Computed values

With HSE06, we obtain for tetragonal SRO (I4/mcm, No. 140) (+1% uniaxial strain along [001]) a density of states within about 0.2 eV of the Fermi level of 0.166 states/eV per atom, a spin polarisation near the Fermi level of -99.94 %, a largest spin moment on one atom of 1.256 μB, an energy relative to the unstrained cell of 0.823 meV/atom and a uniaxial stress, positive in tension of 2.279 GPa. In the lab, SrRuO3 (Pnma) shows an ordered moment of 1.4 μB (for Ru, at a low temperature, by neutron diffraction, on a powder).
Calculations on hexagonal InTi5 (P-62m, No. 189) (-1% biaxial strain in the (0001) plane) with r2SCAN yield a density of states within about 0.2 eV of the Fermi level of 0.820 states/eV per atom, an energy relative to the unstrained cell of 2.762 meV/atom and a mean in-plane stress, positive in tension of -2.470 GPa.
With r2SCAN, we obtain for hexagonal TiZrNSe (P-6m2, No. 187) a density of states within about 0.2 eV of the Fermi level of 0.407 states/eV per atom.
With TM, we obtain for Hf2AlC MAX phase (P63/mmc) a density of states within about 0.2 eV of the Fermi level of 0.285 states/eV per atom.
With r2SCAN, we obtain for SrCaCl2 (R-3m) a density of states within about 0.2 eV of the Fermi level of 0.364 states/eV per atom and a mean Fermi velocity of 2.567 10⁵ m/s.
Calculations on full-Heusler Co2MnGe (+1.6% uniaxial strain along [111], other dimensions held) with LAK yield a density of states within about 0.2 eV of the Fermi level of 0.388 states/eV per atom, a mean Fermi velocity of 5.007 10⁵ m/s, a spin polarisation near the Fermi level of 30.43 % and a largest spin moment on one atom of 3.323 μB. Measurements on unstrained Co2MnGe (Fm-3m) find an ordered moment of 3.61 μB (for Mn, spin moment, neutron scattering).
With MS-PBEl, we obtain for monoclinic Sc3Se2S2 (C2/m, No. 12) (+1% biaxial strain in the (001) plane) a density of states within about 0.2 eV of the Fermi level of 0.293 states/eV per atom.
Calculations on rhombohedral NiCoLa2O6 (R-3, No. 148) with PBEsol yield a density of states within about 0.2 eV of the Fermi level of 0.638 states/eV per atom, a spin polarisation near the Fermi level of -56.08 % and a largest spin moment on one atom of 0.923 μB.
Calculations on tetragonal Au3Ca2Sr (P4/mmm, No. 123) with HSE06 yield a density of states within about 0.2 eV of the Fermi level of 0.645 states/eV per atom.
Calculations on cubic NbMn (Pm-3m, No. 221) with PBEsol yield a density of states within about 0.2 eV of the Fermi level of 0.355 states/eV per atom, a mean Fermi velocity of 6.052 10⁵ m/s, a shear modulus (Hill average) of 96.13 GPa, a Young's modulus (Hill average) of 254.5 GPa, an elastic constant C11 of 459.8 GPa and an elastic constant C12 of 130.9 GPa.
With LDA, we obtain for SbTe2 (C2/m) a density of states within about 0.2 eV of the Fermi level of 0.424 states/eV per atom.
With TM, we obtain for tetragonal PdAu (I41/amd, No. 141) a density of states within about 0.2 eV of the Fermi level of 0.739 states/eV per atom.
With PBEsol, we obtain for tetragonal InCu2Ni (P4/mmm, No. 123) a density of states within about 0.2 eV of the Fermi level of 0.479 states/eV per atom, a mean Fermi velocity of 5.969 10⁵ m/s, a shear modulus (Hill average) of 51.03 GPa, a Young's modulus (Hill average) of 137.4 GPa, an elastic constant C11 of 186.3 GPa and an elastic constant C12 of 143.8 GPa.
With HISS+SOC, we obtain for tetragonal CuAuMg2 (P4/mmm, No. 123) a density of states within about 0.2 eV of the Fermi level of 0.238 states/eV per atom and a mean Fermi velocity of 12.74 10⁵ m/s.
With r²SCAN+SOC, we obtain for tetragonal Pd3W (I4/mmm, No. 139) (on the lattice of NbPd3) a density of states within about 0.2 eV of the Fermi level of 0.643 states/eV per atom and a mean Fermi velocity of 3.835 10⁵ m/s.
Calculations on cubic MgNaRb2F6 (Fm-3m, No. 225) with HSE06 (remark: doubtful: the average over energy may be far from the value at the Fermi level itself, and can even change the other way) yield a density of states within about 0.2 eV of the Fermi level of 1.179 states/eV per atom.
With r2SCAN, we obtain for monoclinic NbCaBa2S6 (C2/m, No. 12) a density of states within about 0.2 eV of the Fermi level of 0.803 states/eV per atom.
Calculations on hexagonal CuLuSi (P63mc, No. 186) (+1% biaxial strain in the (0001) plane) with LDA (VWN) yield a density of states within about 0.2 eV of the Fermi level of 0.189 states/eV per atom.
With TM, we obtain for tetragonal Sn2MoNb5 (P-4m2, No. 115) a density of states within about 0.2 eV of the Fermi level of 1.139 states/eV per atom.
With HSE03, we obtain for orthorhombic AgPd2Sr2 (Immm, No. 71) a density of states within about 0.2 eV of the Fermi level of 0.286 states/eV per atom.
Calculations on orthorhombic GaB4As4Sb (Imm2, No. 44) (on the lattice of GaB4P4Sb) with LDA yield a density of states within about 0.2 eV of the Fermi level of 0.030 states/eV per atom.
Calculations on cubic ZnPtZr6 (Pm-3, No. 200) with LDA yield a density of states within about 0.2 eV of the Fermi level of 1.262 states/eV per atom.
Calculations on AlB2-type hafnium diboride (P6/mmm, No. 191) (-1% uniaxial strain along [1-100]) with PBEsol yield a density of states within about 0.2 eV of the Fermi level of 0.092 states/eV per atom, an energy relative to the unstrained cell of 1.806 meV/atom and a uniaxial stress, positive in tension of -6.023 GPa.
Calculations on full-Heusler AlFeCo2 with r²SCAN+rVV10 yield a density of states within about 0.2 eV of the Fermi level of 0.273 states/eV per atom, a mean Fermi velocity of 6.161 10⁵ m/s, a spin polarisation near the Fermi level of 37.26 % and a largest spin moment on one atom of 2.941 μB. In the lab, CoFe0.5Al0.5 (Pm-3m) shows an ordered moment of 2.68 μB (film, 10 nm, for Fe, 300 K, XMCD sum rules).